Task: estimate the DFT (PBEsol) result for ZnIn2S2Se2 (space group P1) (remark: without LO-TO splitting).
Answer: ω_max(Γ) 308 cm^-1

Task: estimate the r2SCAN meta-GGA result for PbTi2SnO6 (space group Amm2) (biaxially strained by +1.2% in the (001) plane) (remark: without LO-TO splitting).
Answer: ω_max(Γ) 835 cm^-1

Task: estimate the r2SCAN meta-GGA result for Si4C3Ge (space group Pmm2) (remark: without LO-TO splitting).
Answer: ω_max(Γ) 797 cm^-1

Q: What does DFT (PBEsol) give for CsRbCaH4 (space group I4mm) (+1.5% shear deformation between [100] and [001]) (remark: without LO-TO splitting)?
A: The ω_max(Γ) is 1116 cm^-1.

Q: What does DFT (PBEsol) give for ZnCdP4 (space group Pc) (+1.5% shear deformation between [010] and [001]) (remark: without LO-TO splitting)?
A: The ω_max(Γ) is 464 cm^-1.

Task: estimate the r2SCAN+D3(BJ)-ATM result for SrTiSi2O7 (space group Cmcm) (remark: without LO-TO splitting).
Answer: ω_max(Γ) 1258 cm^-1

Q: What does PET-OMAD-S (machine-learned potential) give for Si4GeSn3 (space group Pmm2) (pressure: 2 GPa) (remark: without LO-TO splitting)?
A: The ω_max(Γ) is 454 cm^-1.

Experimentally, HgSe (F-43m) has a highest zone-centre phonon of 133 cm⁻¹ (90 K, Raman scattering).
Q: What does r2SCAN meta-GGA give for cinnabar-type HgSe (space group P3221) (remark: without LO-TO splitting)?
A: The ω_max(Γ) is 227 cm^-1.